First-principles data

Task: estimate the r²SCAN result for tetragonal RuTl₃ [P4₂/mnm, tetragonal].
Answer: ρ 12.13 g/cm^3, mean distance to the closest neighbouring atom 2.737 Å, a-axis length 7.212 Å, c-axis lattice parameter 7.517 Å and Tl-site bond distance averaged over the first neighbor shell 2.805 Å

Task: estimate the LDA result for trigonal AlBi₆Ga₅ [P3m1, trigonal] (remark: doubtful: it includes the strain energy of another functional's geometry).
Answer: formation energy from the elements 0.08 eV per atom

Task: estimate the GGA-PBEsol result for orthorhombic Cu₂NiSn [Amm2, orthorhombic] (+1% biaxial strain in the (001) plane).
Answer: DOS within ~0.2 eV of E_F 0.432 states/eV per atom, strain energy per atom 1.549 meV atom⁻¹ and ⟨σ_∥⟩ (tension positive) 2.019 GPa

Task: estimate the GGA-PBEsol result for Nb2TaGeO8 [Pmm2] (at 4 GPa).
Answer: longest Nb bond length in the first coordination shell 2.311 Å and relative change in volume ΔV/V_0 -2.842 %

Q: What does SevenNet-0 (machine-learned potential) give for LiHTe [Pmc21]?
A: The V/N is 21.8 A^3/atom.

Q: What does GGA-PBEsol give for trigonal CMnSV [P3m1, trigonal] (+2.4% biaxial strain in the (0001) plane)?
A: The a-axis length is 2.996 Å, the c-axis lattice parameter is 11.22 Å, the ρ is 5.708 g/cm^3, the mean distance to the closest neighbouring atom is 2.169 Å, the minimum distance from C to its nearest neighbors is 2.074 Å and the longest C bond length in the first coordination shell is 2.151 Å.

Q: What does GGA-PBE give for trigonal ordered Ga₀.₇₅Al₀.₂₅N [P3m1, trigonal] (-0.75% uniaxial strain along [0001])?
A: The a-axis length is 3.200 Å, the c-axis lattice parameter is 10.31 Å, the ρ is 5.308 g/cm^3, the mean distance to the closest neighbouring atom is 1.939 Å, the minimum distance from Ga to its nearest neighbors is 1.955 Å and the longest Ga bond length in the first coordination shell is 1.975 Å.

Task: estimate the rev-vdW-DF2 result for 2H-WSe2 [P63/mmc].
Answer: formation energy from the elements -0.55 eV per atom
As measured, it has a formation enthalpy of -185.5 kJ/mol (powder, 298.15 K, fluorine combustion calorimetry).

Task: estimate the rVV10 result for BaSnBr4 [P4/nmm].
Answer: formation energy from the elements -1.73 eV per atom

Q: What does GGA-PBE give for α-silicon nitride [P31c, trigonal] (+1.6% biaxial strain in the (10-10) plane) (remark: doubtful)?
A: The hole effective mass (harmonic mean over directions) is 1.458 mₑ.

Task: estimate the LDA result for a sheet of TlGaSSe (remark: doubtful).
Answer: CBM depth below vacuum 4.74 eV

Task: estimate the revPBE result for AgIn [C2/m].
Answer: DOS within ~0.2 eV of E_F 0.336 states/eV per atom and mean Fermi speed 11.89 10⁵ m/s

Task: estimate the GGA-PBEsol result for antifluorite beryllium carbide.
Answer: hole effective mass (harmonic mean over directions) 0.298 mₑ

Q: What does optB86b-vdW give for zincblende Si₀.₅Ge₀.₅?
A: The V/N is 21.9 A^3/atom.

Q: What does r²SCAN give for triclinic Ge₂PbSi [P1, triclinic] (P1 order with 58% unlike pairs)?
A: The formation energy from the elements is 0.20 eV per atom.

Q: What does LDA give for CuAu-ordered In₀.₅Ga₀.₅Sb?
A: The G_VRH is 25.20 GPa, the VRH-averaged elastic modulus E is 64.99 GPa, the elastic modulus C11 is 87.04 GPa, the elastic modulus C12 is 27.46 GPa, the elastic modulus C13 is 39.76 GPa and the elastic modulus C33 is 75.10 GPa.

Q: What does HSEsol give for a two-dimensional (2D) nanosheet of P₂Se₃ (diphosphorus triselenide) (-1% uniaxial strain in its plane, at right angles to a shortest lattice vector)?
A: The ionisation energy is 5.99 eV.

Task: estimate the Tersoff (force field) result for trigonal Ge₅Si [P3m1, trigonal] (+1% biaxial strain in the (0001) plane).
Answer: V/N 22.5 A^3/atom

Task: estimate the GGA-PBE result for tetragonal FeMnNiPt [P4mm, tetragonal] (remark: not the ground state).
Answer: magnetic moment per atom 1.93 μB/atom

Task: estimate the GGA-PBEsol result for orthorhombic HgPbSSe [Pmm2, orthorhombic] (remark: doubtful: the gap is so narrow that the bands may be inverted).
Answer: hole effective mass (harmonic mean over directions) 0.871 mₑ

Task: estimate the PET-MAD-S 1.6 (machine-learned potential) result for tetragonal CsLaMoO₅ [P4/nmm, tetragonal] (at 6 GPa).
Answer: V/N 16.6 A^3/atom

Task: estimate the GGA-PBEsol result for orthorhombic O₅TiW [Amm2, orthorhombic] (-2.4% biaxial strain in the (001) plane) (remark: doubtful).
Answer: strain energy per atom 25.47 meV atom⁻¹

Task: estimate the SevenNet-0 (machine-learned potential) result for InScN2 [P3m1] (remark: without LO-TO splitting).
Answer: highest phonon wavenumber at q = 0 (without LO–TO splitting) 595 cm-1

Task: estimate the SevenNet-l3i5 (machine-learned potential) result for orthorhombic ordered Hf₀.₅Zr₀.₅O₂ [Pmmn, orthorhombic] (+0.8% uniaxial strain along [100]).
Answer: V/N 11.5 A^3/atom

Task: estimate the GGA-PBEsol result for tetragonal NbP₂ (niobium diphosphide) [I4/mmm, tetragonal].
Answer: V/N 14.0 A^3/atom

Task: estimate the GGA-PBE result for rhombohedral FeNi [R3̄m, rhombohedral].
Answer: DOS within ~0.2 eV of E_F 0.899 states/eV per atom, mean Fermi speed 3.522 10⁵ m/s, spin polarisation near the Fermi level -45.07 % and largest single-site spin moment (m_max) 2.397 Bohr magnetons
Measurements on FeNi (alloy, Fm-3m) find an ordered moment of 2.6 μB (for Fe, neutron diffuse scattering).

Q: What does HSE06@PBE give for orthorhombic ordered Sn₀.₂₅Si₀.₇₅O₂ [Cmmm, orthorhombic]?
A: The theoretical lowest direct band-gap energy E_dir is 5.392 eV.

Q: What does RPBE give for tetragonal Ag₂CaHfSn₄ [P4/mmm, tetragonal] (-1.5% uniaxial strain along [110], other dimensions held)?
A: The theoretical energy band gap is 0.00 eV.

Q: What does GGA-PBE give for trigonal HgMn₃STe₃ [P3m1, trigonal]?
A: The magnetic moment per atom is 1.85 μB/atom.

Task: estimate the PBE+D3(BJ) result for WMoS4 [P-6m2].
Answer: static dielectric constant ε_0 12.3

Q: What does PET-OMat-S (machine-learned potential) give for cubic Cu₄HN [P4̄3m, cubic] (+2.4% biaxial strain in the (001) plane, other dimensions held) (remark: without LO-TO splitting)?
A: The highest phonon wavenumber at q = 0 (without LO–TO splitting) is 1104 cm-1.

Q: What does LDA give for hcp elemental silver [P6₃/mmc, hexagonal] (-2% biaxial strain in the (0001) plane)?
A: The theoretical energy band gap is 0.00 eV.
When unstrained Ag (Fm-3m) is measured, the band gap is 0 eV (a metal, no gap).